First-principles data

At the PBEsol level, HfO2 [Pca21] (+2.4% biaxial strain in the (001) plane, other dimensions held) shows a calculated smallest direct gap of 4.560 eV. When unstrained HfO2 (phase not stated) is measured, the smallest direct gap is 5.9 eV.
According to PBE, theta-Al₂O₃ ((001) in-plane biaxial strain of +1%) has a volume of 9.8 Å³/atom. In the lab, unstrained Al2O3 (C2/m) shows a volume of 9.37 Å³/atom (diffraction).
According to PBE, Ag₃K₂Na₃Se₄ [Cm, no. 8] ((001) in-plane biaxial strain of -1%) has a longest distance from Se to its first shell of neighbours of 2.859 Å and a strain normal to the (001) plane of 0.741 %.
According to PBEsol, NSc [P6₃/mmc, no. 194] (starting from the P3̄m1 structure) has a formation energy of -1.85 eV/atom. Experiment gives NSc (Fm-3m) a formation enthalpy of -285 kJ/mol, or -1.48 eV/atom (298 K).
According to GLLB-SC, CdO₂Sn [P4mm, no. 99] (at 4 GPa) has a calculated band gap of 0.83 eV.
At the PBE+D3(BJ) level, B₄Ga₂N₃P₃ [Amm2, no. 38] shows a density of 3.116 g/cm³, a mean distance to the nearest neighbour of 1.665 Å, a lattice constant a of 6.726 Å, a lattice constant b of 3.096 Å, a lattice constant c of 16.26 Å and a mean distance from the Ga site to its first shell of neighbours of 1.862 Å.
According to optB88-vdW, Ba3RhNbO7 [I4mm] has a calculated band gap of 0.00 eV.
According to GFN1-xTB (tight binding), wurtzite GaN ((0001) in-plane biaxial strain of +0.75%) has a volume of 13.1 Å³/atom. When unstrained GaN (P63mc) is measured, the volume is 11.52 Å³/atom (diffraction).
At the PBEsol level, a freestanding sheet of S₅SeTa₃ shows a mean distance to the nearest neighbour of 2.468 Å, a height between the outermost atoms of 3.229 Å, a lattice constant a of 5.796 Å and a mean distance from the Ta site to its 6 nearest neighbours of 2.480 Å.
According to PW91, BaCaHf₂O₆ [P4/mmm, no. 123] has a volume of 14.3 Å³/atom.
According to WC, Bi₃GeS₇Sb [P3m1, no. 156] ((0001) in-plane biaxial strain of -3%, no out-of-plane cell relaxation) has a hole mass (harmonic mean over directions) of 0.223 m_e.
At the PBEsol level, TeSe [Imma] shows a density of 6.452 g/cm³, a mean distance to the nearest neighbour of 2.875 Å, a lattice constant a of 5.868 Å, a lattice constant b of 8.339 Å and a lattice constant c of 8.692 Å.
According to LDA, N₂Rb [I4/mmm, no. 139] ((100) in-plane biaxial strain of +1.5%, no out-of-plane cell relaxation) (remark: without LO-TO splitting) has a highest zone-center phonon of 1942 cm-1.
At the SevenNet-l3i5 (machine-learned potential) level, Co₃Ni₃Pt₂ [P4mm, no. 99] shows a volume of 12.1 Å³/atom.
At the r²SCAN+rVV10 level, ordered Sb₂S₁.₅Te₁.₅ [C2/m, no. 12] shows a lattice constant a of 20.70 Å, a lattice constant b of 4.088 Å, a lattice constant c of 6.944 Å, a density of 5.474 g/cm³, a mean distance to the nearest neighbour of 2.759 Å and a β of the conventional cell of 94.30 °.
According to PBEsol, CuNaS [P4/nmm, no. 129] ((001) in-plane biaxial strain of +1%) has a volume of 16.6 Å³/atom.
According to r²SCAN, Cd₂S₃SeZn₂ [R3m, no. 160] (-1.5% [0001] uniaxial strain) has a volume of 23.0 Å³/atom.
At the SevenNet-0 (machine-learned potential) level, Au2In [P63/mmc] shows a volume of 19.7 Å³/atom.
At the PBE level, stannite CdCu₂S₄Sn (keeping the Cu₂ZnSnS₄ lattice) (remark: doubtful: the gap is so narrow that the bands may be crossed or inverted) shows a calculated smallest direct gap of 0.088 eV. Measurements on unstrained CdCu2S4Sn (stannite, I-42m) find a band gap of 1.24 eV (300 K, direct, average or recommended value).
At the r²SCAN level, Br₆Cs₂PbSn [Fm3̄m, no. 225] (+0.8% [001] uniaxial strain) (remark: doubtful: the result may have an error that comes from the set-up or the analysis) shows an electron effective mass of 0.20 m_e.
At the PBEsol level, Al₃AsP₂ [Cc, no. 9] shows a lowest optical phonon at the zone centre (negative if imaginary) of 85.19 cm⁻¹.
According to SevenNet-0 (machine-learned potential), NTi₂ [P3̄m1, no. 164] (remark: without LO-TO splitting) has a highest zone-center phonon of 437 cm-1.
At the PBEsol level, cubic Na₂O₄W shows an electron effective mass of 0.52 m_e.
At the PW91 level, AgBiPCl [Pmn21] shows a volume of 25.0 Å³/atom.